| Compound | Space group | System | Functional | Remark | Result | experiment |
|---|---|---|---|---|---|---|
| L12 Pd3Sn | Pm-3m | -0.75% biaxial strain in the (111) plane | LDA | without LO-TO splitting | highest optical phonon frequency at Γ 223 1/cm | - |
| rhombohedral NaSbSe2 | R-3m, rhombohedral | -1.5% biaxial strain in the (11-20) plane | HSE06 | - | calculated direct gap E_g,dir 1.388 eV; strain energy 3.008 meV atom⁻¹; average in-plane stress (tensile positive) -1.277 GPa | unstrained NaSbSe2 (Fm-3m): band gap = 1.3 eV (298 K, approximate) |
| orthorhombic Sr4NiPtCu2P4 | Imm2, orthorhombic | +2% biaxial strain in the (001) plane | r2SCAN | doubtful | density of electronic states g(E) within roughly 0.4 eV on either side of the Fermi level 0.294 states/eV per atom | - |
| hexagonal titanium nickel stannide (TiNiSn) | P63/mmc, hexagonal | - | r2SCAN | - | volume per atom 15.7 Å³ per atom | TiNiSn (F-43m): volume = 17.44 Å³/atom (diffraction) |
| hexagonal elemental nitrogen (N) | P63/mmc, hexagonal | at 0.5 GPa | r2SCAN+D3(BJ) | without LO-TO splitting | highest optical phonon frequency at Γ 2417 1/cm | N2 (Pa-3) at ambient pressure: highest zone-centre phonon = 2328 cm⁻¹ (Raman) |
| triclinic Nb2TiSnS8 | P-1, triclinic | - | rVV10 | - | volume per atom 21.4 Å³ per atom | - |
| tetragonal indium monoantimonide (InSb) | I4/m, tetragonal | - | r2SCAN | - | density of electronic states g(E) within roughly 0.2 eV on either side of the Fermi level 0.472 states/eV per atom | - |
| hexagonal RbBrF2 | P63/mmc, hexagonal | +2% biaxial strain in the (0001) plane, other dimensions held | LDA | without LO-TO splitting | highest optical phonon frequency at Γ 520 1/cm | - |
| hexagonal Ta3NbN4 | P-6m2, hexagonal | - | r2SCAN | - | cell length a 2.940 angstrom; cell length c 11.53 angstrom; density 13.30 g/cm^3; average nearest-neighbor distance 2.223 angstrom | - |
| trigonal MgPb2S3 | P3m1, trigonal | - | HSE06 | - | calculated energy gap 1.68 eV | - |
| trigonal NiPTe | P3m1, trigonal | - | HSE06 | - | density of electronic states g(E) within roughly 0.2 eV on either side of the Fermi level 0.305 states/eV per atom; mean Fermi speed 9.331 10⁵ m/s | - |
| tetragonal Li3UO4 | I4/mmm, tetragonal | +3% uniaxial strain along [100] | PBEsol | - | minimum optical phonon frequency ω_min at the Γ point (imaginary modes negative) 124.1 1/cm | - |
| hexagonal MgHfAu2Si2 | P-6m2, hexagonal | - | HSE06 | doubtful: it includes the strain energy of another functional's geometry | ΔE_f -0.50 eV per atom | - |
| orthorhombic GaAl2B2P5 | Imm2, orthorhombic | - | PET-OMAD-S (machine-learned potential) | - | G_H 60.03 GPa; aggregate Young's modulus Y (VRH) 151.8 GPa; ν_H 0.264; Vickers hardness H_V from an empirical formula 9.065 GPa; longitudinal wave speed c_L in a polycrystal 7.859 km s⁻¹; v_t (polycrystal) 4.449 km s⁻¹ | - |
| NiAu | P4/nmm | - | PET-OMat-S (machine-learned potential) | - | volume per atom 14.3 Å³ per atom | - |
| TiVGe2Si2 | F222 | - | r2SCAN+SOC | - | density of electronic states g(E) within roughly 0.2 eV on either side of the Fermi level 0.328 states/eV per atom | - |
| tetragonal RaTe3 | P-421m, tetragonal | - | PBEsol | - | electron effective mass 0.20 m_e | - |
| monoclinic diarsenic triselenide (As2Se3) | C2/m, monoclinic | -3% uniaxial strain along [100] | rVV10 | without LO-TO splitting | highest optical phonon frequency at Γ 225 1/cm | - |
| Cu3Ge | I4/mmm | - | PET-OMat-S (machine-learned potential) | - | ΔE_f 0.02 eV per atom | - |
| monoclinic Mg3Zn3S2Se4 | Cm, monoclinic | +2% uniaxial strain along [010], other dimensions held | MACE-MPA-0 (machine-learned potential) | - | strain energy 2.420 meV atom⁻¹; uniaxial stress (tension positive) 1.571 GPa | - |
| epsilon-diindium trisulfide | - | -2% biaxial strain in the (11-20) plane | MACE-MPA-0 (machine-learned potential) | without LO-TO splitting | highest optical phonon frequency at Γ 325 1/cm | unstrained In2S3 (beta, I41/amd): highest zone-centre phonon = 368 cm⁻¹ (300 K, Raman) |
| trigonal LaSc2LuO6 | P3m1, trigonal | - | mTASK | - | calculated direct gap E_g,dir 5.070 eV | - |
| diamond-cubic germanium | - | - | PBEsol | - | density of electronic states g(E) within roughly 0.4 eV on either side of the Fermi level 0.047 states/eV per atom | - |
| Rb2CaF4 | I4/mmm | - | AK13 | doubtful | electron effective mass 2.42 m_e | - |